ThSb2 (P4/nmm): calculated and measured properties

### Volume
| source | value | notes |
|---|---|---|
| PET-OMat-S (machine-learned potential) | 29.87 Å³/atom | calculated |
| MACE-MPA-0 (machine-learned potential) | 29.75 Å³/atom | calculated |
| r2SCAN+rVV10 | 29.45 Å³/atom | calculated |
| PET-MAD-S 1.6 (machine-learned potential) | 29.35 Å³/atom | calculated |
| PBE | 29.82 Å³/atom | calculated |
| r²SCAN | 29.84 Å³/atom | calculated |
| LDA | 28.06 Å³/atom | calculated |
| PBEsol | 28.55 Å³/atom | calculated |
| r2SCAN+SOC | 29.83 Å³/atom | calculated |
| BLYP | 32 Å³/atom | calculated |
| expt. | 28.97 Å³/atom | diffraction |

### Lattice constant a
| source | value | notes |
|---|---|---|
| PBEsol | 4.366 Å | calculated |
| r²SCAN | 4.407 Å | calculated |
| expt. | 4.344 Å | tetragonal |
| expt. | 4.34 Å | C38 |
| expt. | 4.353 Å | Cu2Sb type (C38), X-ray diffraction |
| expt. | 4.35 Å | Fe2As type |

### Lattice constant c
| source | value | notes |
|---|---|---|
| r²SCAN | 9.18 Å | calculated |
| PBEsol | 8.999 Å | calculated |
| expt. | 9.17 Å | Fe2As type |
| expt. | 9.172 Å | Cu2Sb type (C38), X-ray diffraction |